According to HSE06, NiPO4 (space group I41md) has a net spin moment of 0.17 μB/atom. According to HSE06, a nanosheet of PtMn3S8 (space group R-3m) (2 layers thick) has a net spin moment of 0.75 μB/atom. At the r2SCAN level, NiPt3Pd8Tl4 (space group I4/mmm) shows a net spin moment of 0.11 μB/atom. At the PBEsol level, RuTiSr4O8 (space group Cmmm) shows a net spin moment of 0.14 μB/atom. According to r2SCAN, the (100) surface plane of GaNiFe2 (space group I4/mmm) (film thickness 5.2 Å) has a net spin moment of 1.49 μB/atom. At the EV93 level, Rh4Co (space group I4/m) shows a net spin moment of 0.53 μB/atom. At the r2SCAN level, a film, in (10-11) orientation, of Pd2Cr2C (approximately 7 Å thick, indexed in the ordered unit cell, with Fe on the outermost Cr sites) shows a net spin moment of 0.97 μB/atom. According to PBEsol, the (010) surface plane of AlAg2Mn2S6 (space group C2/m) (film thickness 15.2 Å) has a net spin moment of 0.52 μB/atom. At the r2SCAN level, a film, in (0001) orientation, of SnGa2Mn2 (thickness ≈ 15 Å, indices referred to the ordered cell) shows a net spin moment of 1.29 μB/atom. According to AM05, a film, in (001) orientation, of Al3Fe4 (~10 Å thick ({100} of the parent cubic lattice), outermost Al replaced by In) has a net spin moment of 1.21 μB/atom. At the r2SCAN-L level, RhIrCa2O6 (space group C2/m) shows a net spin moment of 0.00 μB/atom. At the r2SCAN level, a film, in (010) orientation, of PdMnTe4 (film thickness ca. 8 Å, Miller–Bravais indices {11-20} in the hexagonal parent, Cd substitution at the outermost Mn positions) shows a net spin moment of 0.24 μB/atom. According to HSE06+D3(BJ), a nanosheet of NpI3 (space group Cmcm) (1L) has a net spin moment of 1.00 μB/atom. Measurements on Pt5MnAs (P4/mmm) find a saturation moment per atom of 0.5059 μB (tetragonal MgPt5As-type, powder, 1.8 K, field-dependent magnetisation). At the r2SCAN level, Pt5MnAs (space group P4/mmm) shows a net spin moment of 0.68 μB/atom. According to r2SCAN, Pd4Pt4Fe (space group I4/mmm) has a net spin moment of 0.72 μB/atom. At the r2SCAN level, CuMgSiO4 (space group Imma) shows a net spin moment of 0.14 μB/atom.